{"compound": "tetragonal Fe3Co2Pt(110) surface", "space_group": "P4/mmm", "system": "3.9 Å thin film", "method": "DFT (LDA)", "net spin moment [μB/atom]": 2.1}
{"compound": "tetragonal KO4Br(001) surface", "space_group": "I41/a", "system": "6.5 Å thin film", "method": "DFT-PBEsol", "⟨d_NN⟩ [angstrom]": 1.843, "slab thickness d between the centres of the outermost atoms [angstrom]": 5.168}
{"compound": "orthorhombic NaMgSb", "space_group": "Cmc21", "method": "DFT-PBEsol", "atomic volume [Å^3/atom]": 32, "observed": "NaMgSb (P4/nmm): volume 27.57 Å³/atom (diffraction)"}
{"compound": "orthorhombic Ti2MoCo2Si3", "space_group": "Cmcm", "method": "DFT-PBE", "ρ [g/cm3]": 6.102, "⟨d_NN⟩ [angstrom]": 2.347, "cell length a [angstrom]": 3.746, "lattice parameter b [angstrom]": 9.458, "c [angstrom]": 12.10, "mean nearest-neighbour (NN) distance of titanium for a coordination number of 15 [angstrom]": 2.865}
{"compound": "monoclinic LuNbSe6", "space_group": "Pm", "system": "freestanding sheet, 2L", "method": "PBE+D3(BJ)", "⟨d_NN⟩ [angstrom]": 2.585, "distance between the outermost atomic planes [angstrom]": 16.20, "average interlayer spacing [angstrom]": 9.495}
{"compound": "trigonal PdNiIn3(11-20) surface", "space_group": "P3m1", "system": "8.9 Å thin film", "method": "DFT-PBEsol", "workfunction [eV]": 4.4}
{"compound": "orthorhombic Cd2Zn2Se3Te", "space_group": "Pmm2", "system": "Sb substituting for Se (site 2 of 2), 1-in-12 replacement", "method": "DFT-PBE", "cell length a [angstrom]": 4.261, "lattice parameter b [angstrom]": 8.591, "c [angstrom]": 6.189, "average bond length at the dopant site (4 nearest neighbors) [angstrom]": 2.673, "ΔV_atom/V_atom [%]": 1.263}
{"compound": "monoclinic BiSbTe3", "space_group": "C2/m", "system": "freestanding sheet, 2L", "method": "PBE+D3(BJ)", "theoretical minimum direct energy gap [eV]": 0.495}
{"compound": "cubic Ta7Nb", "space_group": "Im-3m", "system": "neutral Ta on the Nb site, supercell size: 32 atoms", "method": "DFT-PBE", "average DOS within approximately ±0.4 eV of the Fermi level [states/eV per atom]": 1.304}
{"compound": "tetragonal NaAlGe(100) surface", "space_group": "P4/nmm", "system": "4.2 Å thin film", "method": "DFT-PBE", "⟨d_NN⟩ [angstrom]": 2.669, "slab thickness d between the centres of the outermost atoms [angstrom]": 2.248, "shortest interatomic distance [angstrom]": 2.523}
{"compound": "Ti2AgCu", "space_group": "P4mm", "method": "EAM (force field)", "remark": "doubtful: it relaxed to a cell whose proportions differ from the given one's by over 8%; without LO-TO splitting", "ω_max(Γ) [cm⁻¹]": 264}
{"compound": "Td-tungsten ditelluride", "method": "PET-OMAD-S (machine-learned potential)", "remark": "doubtful: it includes the strain energy of another functional's geometry", "formation enthalpy [eV/atom]": -0.1, "observed": "formation enthalpy -38 kJ/mol (single crystal, 298.15 K, fluorine combustion calorimetry)"}
{"compound": "hexagonal TaNbN2", "space_group": "P-6m2", "method": "DFT-PBE", "remark": "doubtful", "average DOS within approximately ±0.2 eV of the Fermi level [states/eV per atom]": 0.064}
{"compound": "SiGe5C6", "space_group": "P31m", "method": "DFT-PBEsol", "m_e* [m₀]": 0.44}
{"compound": "ScAlN2", "space_group": "P4/mmm", "method": "DFT (r2SCAN)", "compression modulus [GPa]": 232}
{"compound": "rhombohedral BiSbI6", "space_group": "R3", "method": "PET-OMat-S+D3(BJ) (machine-learned potential)", "atomic volume [Å^3/atom]": 41}
{"compound": "graphite (C)", "space_group": "P63/mmc", "system": "neutral C interstitial, 48-atom cell", "method": "SCC-DFTB+LJ (tight binding)", "cell spin magnetic moment [μB]": 0.000, "largest single-site spin moment (m_max) [μB]": 0.000}
{"compound": "monoclinic Ga2Te2S", "space_group": "Cc", "method": "DFT-PBE", "mean nearest-neighbour (NN) distance of sulfur for a coordination number of 2 [angstrom]": 2.369, "mean nearest-neighbour (NN) distance of tellurium for a coordination number of 2 [angstrom]": 2.631}
{"compound": "Li4Mg", "space_group": "C2/m", "system": "(100) surface, 13.7 Å film", "method": "DFT-PBEsol", "E_surf [J m⁻²]": 0.6}
{"compound": "monoclinic AlGaV2Se8", "space_group": "C2", "method": "PBE0", "theoretical bandgap energy [eV]": 1.6}
{"compound": "rhombohedral CdHgSTe", "space_group": "R3m", "method": "DFT-PBEsol", "min. optical phonon freq. at Γ (imag. as negative) [cm⁻¹]": 24.00}
{"compound": "Ag2InSn", "space_group": "P21/m", "system": "(010) surface, 9.8 Å film", "method": "DFT-PBEsol", "E_surf [J m⁻²]": 0.6}
{"compound": "SrHfRu2Ge2", "space_group": "Pmn21", "system": "(100) surface, 4.4 Å film", "method": "DFT-PBE", "⟨d_NN⟩ [angstrom]": 2.552, "slab thickness d between the centres of the outermost atoms [angstrom]": 3.519, "shortest interatomic distance [angstrom]": 2.394}
{"compound": "C11b CuZr2(001) surface", "system": "16.6 Å thin film", "method": "DFT (LDA)", "average DOS within approximately ±0.2 eV of the Fermi level [states/eV per atom]": 1.302}